When Al₄Ni₃Co (space group Im3̄m) (biaxially strained by -0.5% in the (001) plane) is calculated with MEAM (force field), the strain energy is -0.157 meV atom⁻¹ and the mean in-plane normal stress in the tension-positive convention is 0.398 GPa.

We ran optB88-vdW on Ni₂OSI₂ (space group Pmm2) and found that its calculated E_gap is 0.00 eV.

When Zr2Si (space group I4/mcm) (+3% biaxial strain in the (001) plane) is calculated with PET-MAD-S 1.6 (machine-learned potential), the volume per atom is 20.4 Å³ per atom. As measured, unstrained Zr2Si (I4/mcm) has a volume of 19.29 Å³/atom (diffraction).

When SiTe₃O (space group Cm) is calculated with rev-vdW-DF2, the crystal density is 5.440 g/cm³, the mean NN distance is 2.436 angstrom, the a is 15.21 angstrom, the unit-cell edge length b is 3.690 angstrom, the lattice constant c is 9.697 angstrom and the conventional-cell β is 106.8 degrees.